At the r2SCAN level, the scandium zirconium aluminum carbide Sc<sub>2</sub>ZrAlC (P4/mmm, tetragonal) shows a unit cell dimension a of 4.472 angstrom, a lattice parameter c of 4.550 angstrom, a ρ<sub>calc</sub> of 4.017 g/cm3 and a mean nearest-neighbour (NN) spacing of 2.429 angstrom.
At the LDA level, HP3-silicon(IV) sulfide (biaxially strained by +1.6% in the (001) plane, cell otherwise fixed) shows a strain-induced change in total energy of 2.020 meV/atom and a mean in-plane stress (negative in compression) of 0.938 GPa.
At the PBEsol level, Hf<sub>2</sub>VCN<sub>2</sub> (Cm, monoclinic) shows a mean distance between the hafnium site and the 6 closest atoms of 2.263 angstrom.
At the PBEsol level, hexagonal InFeO<sub>3</sub> (remark: not the ground state) shows a net magnetic moment μ of 0.54 μ_B/atom.
According to MS1, Au2Cu2SnBi (I4mm) has a ΔH<sub>f</sub> of -0.08 eV per atom.
According to PET-OMat-S (machine-learned potential), 4H-zinc(II) sulfide (P6<sub>3</sub>mc, hexagonal) (ε_[11-20] = +1.2%, uniaxial) has an atomic volume of 20.3 A^3/atom. In experiments on unstrained ZnS (4-layer polytype, P63mc), the volume is 19.81 Å³/atom (diffraction).
At the PBEsol level, the ruthenium nickel silicide RuNiSi<sub>2</sub> (P4mm, tetragonal) shows a resistivity ρ at 300 K of 55.3 uOhm cm.
According to HSE06+D3(BJ), bulk Janus 3R-MoSSe (+0.75% equibiaxial strain in (0001)) has a theoretical energy band gap of 1.24 eV. In experiments on MoSSe (P3m1), the optical gap is 1.68 eV (film, 1 layer, photoluminescence).
At the SevenNet-l3i5 (machine-learned potential) level, the indium silicide In<sub>2</sub>Si (I4/mcm, tetragonal) (remark: doubtful: it relaxed to a cell whose proportions differ from the given one's by over 8%) shows an elastic constant C<sub>44</sub> of 5.73 GPa, a Poisson's ratio (Voigt–Reuss–Hill average) of 0.450, a longitudinal wave speed c<sub>L</sub> in a polycrystal of 3.202 km/s, a transverse wave speed c<sub>T</sub> in a polycrystalline solid of 0.962 km/s and a θ<sub>D</sub>^el of 113.2 K.
According to PBEsol, the Cu-Zn compound Cu<sub>3</sub>Zn (Pmm2, orthorhombic) has an electron-phonon coupling constant λ of 0.181 and a mean free path of electrons at room temperature of 27.44 nm.
According to GLLB-SC, the cadmium mercury zinc selenide CdHgZn<sub>2</sub>Se<sub>4</sub> (P-42m, tetragonal) has an effective mass of electrons of 0.07 m_e.
At the PET-MAD-S 1.6 (machine-learned potential) level, AgGa<sub>3</sub>As<sub>2</sub>Te<sub>2</sub> (P-4m2, tetragonal) shows a lowest Γ-point phonon frequency excluding acoustic modes (imaginary reported as negative) of 32.88 cm-1.
According to PET-MAD-S 1.6 (machine-learned potential), ZnYGaSe<sub>2</sub>STe (P1, triclinic) (using the ZnInGaSe<sub>2</sub>STe cell parameters) has a lowest Γ-point phonon frequency excluding acoustic modes (imaginary reported as negative) of 51.96 cm-1.
At the PBEsol level, the Rh-Pt-Co-Al compound Rh<sub>2</sub>PtCoAl<sub>4</sub> (R-3m, rhombohedral) (remark: without LO-TO splitting) shows a highest Γ-point phonon frequency of 345 cm-1.
According to LDA, ordered GeSe<sub>0.75</sub>Te<sub>0.25</sub> (Cmmm, orthorhombic) has an atomic volume of 22.1 A^3/atom.
According to HSE06, Sr2Ta2O7 (Cmcm) (at 5 GPa) has a theoretical direct band gap of 4.445 eV. When Sr2Ta2O7 (Cmcm) at ambient pressure is measured, the band gap is 4.6 eV (powder).
At the r2SCAN level, the platinum gold nickel silicide PtAuNi<sub>2</sub>Si<sub>2</sub> (P3m1, trigonal) shows a ρ<sub>calc</sub> of 11.21 g/cm3, a mean nearest-neighbour (NN) spacing of 2.320 angstrom, a unit cell dimension a of 3.858 angstrom, a lattice parameter c of 6.502 angstrom and a mean distance between the gold site and the 10 closest atoms of 2.744 angstrom.
At the LDA level, aluminium antimonide (AlSb) (P6<sub>3</sub>/mmc, hexagonal) (+1% equibiaxial strain in (0001)) (remark: without LO-TO splitting) shows a highest Γ-point phonon frequency of 294 cm-1. Measurements on unstrained AlSb (F-43m) find a highest zone-centre phonon of 319 cm⁻¹ (infrared reststrahlen reflectivity).
According to LDA, the zirconium tin selenide ZrSnSe<sub>4</sub> (P2/m, monoclinic) has a density of states N(E) averaged over approximately E<sub>F</sub> ± 0.2 eV of 0.262 states/eV per atom.
According to SCAN0, Mg<sub>2</sub>GeZnO<sub>4</sub> (Pmm2, orthorhombic) has a theoretical direct band gap of 4.292 eV.
At the HSE06 level, wurtzite CdS (P63mc) (-1.5% uniaxial strain along [1-100]) shows a theoretical energy band gap of 1.94 eV. Experimentally, unstrained CdS (P63mc) has a band gap of 2.4 eV (295 K).
According to PBEsol, Ba<sub>3</sub>SiS<sub>4</sub>O (R3m, rhombohedral) (remark: doubtful) has a direction-averaged hole mass m<sub>h</sub> (harmonic mean) of 1.031 m_e.
At the r2SCAN level, geikielite (magnesium metatitanate) (+1% equibiaxial strain in (11-20)) shows a lattice parameter c of 14.02 angstrom, a ρ<sub>calc</sub> of 3.850 g/cm3, a mean nearest-neighbour (NN) spacing of 1.902 angstrom, a shortest O–neighbor distance in the first coordination shell of 1.860 angstrom, a longest center-to-vertex distance in the O coordination polyhedron of 2.177 angstrom and a strain component in the direction normal to (11-20) of -0.683 %. As measured, unstrained MgTiO3 (ilmenite, R-3) has a = 5.054, c = 13.898 Å (ceramic, hexagonal setting, X-ray diffraction). As measured, unstrained MgTiO3 (rhombohedral, R-3) has a density of 3.84 g/cm³.
According to optB86b-vdW, RuCuAl2 (R3m) has an atomic volume of 13.9 A^3/atom.